{"compound": "gamma′-GaSe", "method": "HSE06+D3", "volume [Å³ per atom]": 25, "measured": "GaSe (P63/mmc): volume 24.24 Å³/atom (diffraction)"}
{"compound": "Ti-Co-Cu compound Ti3Co2Cu3", "space_group": "P-62m, hexagonal", "method": "EAM (force field)", "volume [Å³ per atom]": 14}
{"compound": "Al2Ga2P2NSb", "space_group": "Pmm2", "method": "DFT-PBEsol", "volume [Å³ per atom]": 19}
{"compound": "scandium indium selenide ScInSe2", "space_group": "P63/mmc, hexagonal", "system": "-1% (0001) biaxial strain", "method": "DFT-PBEsol", "volume [Å³ per atom]": 24}
{"compound": "4H-SnS2", "space_group": "P63mc, hexagonal", "method": "PET-OMat-S+D3(BJ) (machine-learned potential)", "volume [Å³ per atom]": 23}
{"compound": "NbTiGeSi3", "space_group": "C2, monoclinic", "method": "r2SCAN+D3(BJ)", "volume [Å³ per atom]": 14}
{"compound": "BaCdO2", "space_group": "R-3m", "method": "LAK", "volume [Å³ per atom]": 17, "measured": "BaCdO2 (Pnma): volume 16.86 Å³/atom (diffraction)"}
{"compound": "SrAlGaB2O7", "space_group": "R3", "system": "+3% biaxial strain in the (0001) plane", "method": "DFT-PBEsol", "volume [Å³ per atom]": 15}
{"compound": "indium gallium oxide InGaO3", "space_group": "Cmc21, orthorhombic", "method": "DFT (LDA)", "volume [Å³ per atom]": 12, "measured": "InGaO3 (P63/mmc): volume 11.42 Å³/atom (diffraction)"}
{"compound": "ordered Mg0.5Cd0.25Zn0.25Te", "space_group": "P-4m2, tetragonal", "method": "DFT-r2SCAN", "volume [Å³ per atom]": 33}
{"compound": "Bi2P2Te4I3Br", "space_group": "Cm", "method": "PET-OMat-S+D3(BJ) (machine-learned potential)", "volume [Å³ per atom]": 33}
{"compound": "CaMg3O2S2", "space_group": "C2", "method": "r2SCAN+rVV10", "volume [Å³ per atom]": 17}
{"compound": "barium lithium phosphide BaLiP", "space_group": "P63/mmc, hexagonal", "method": "DFT-r2SCAN", "volume [Å³ per atom]": 26}
{"compound": "silver zinc tin sulfide Ag2ZnSnS4", "space_group": "I-42m, tetragonal", "system": "-1% (110) biaxial strain", "method": "DFT-PBEsol", "volume [Å³ per atom]": 22}
{"compound": "ordered Cd0.5Zn0.5Se0.5Te0.5", "space_group": "P3m1, trigonal", "method": "DFT-PBEsol", "volume [Å³ per atom]": 28}
{"compound": "PrGaSe2", "space_group": "Pm", "method": "DFT-r2SCAN", "volume [Å³ per atom]": 24}